We ran DFT-PBE on the (11-20) surface of In3AsSb2 (space group P3m1) (4.5 Å film) (remark: doubtful: it includes the strain energy of another functional's geometry) and found that its E$_{surf}$ is 0.28 J/m^2.
When FeB-type YPt(010) surface (6.7-Å-thick slab) is calculated with DFT-PBE, the near-Fermi-level density of states (DOS, window half-width ≈ 0.2 eV) is 0.554 states/eV per atom.
When KTaO$_{3}$ (potassium tantalum oxide) (space group No. 160) is calculated with MACE-MPA-0 (machine-learned potential), the cell volume per atom is 13.1 Å³/atom. Experiment gives KTaO3 (Pm-3m) a volume of 12.69 Å³/atom (298 K, diffraction).
We ran DFT-PBEsol on Pb$_{2}$ZrTiO$_{6}$ (lead zirconium titanium oxide) (space group No. 8) and found that its cell parameter a is 11.68 Å, its cell length b is 7.961 Å and its c-axis length is 9.035 Å.